Simulation summary

Compound; Space group; System; observed; Method; Result
MgCdHgS3; Cm, monoclinic; -; -; PBEsol; calculated minimum direct band gap 1.065 eV
galena (PbS); Fm-3m; +3% uniaxial strain along [110]; unstrained PbS (Fm-3m): volume 25.91 Å³/atom (150 K, diffraction); LDA; cell volume per atom 25.3 Å³/atom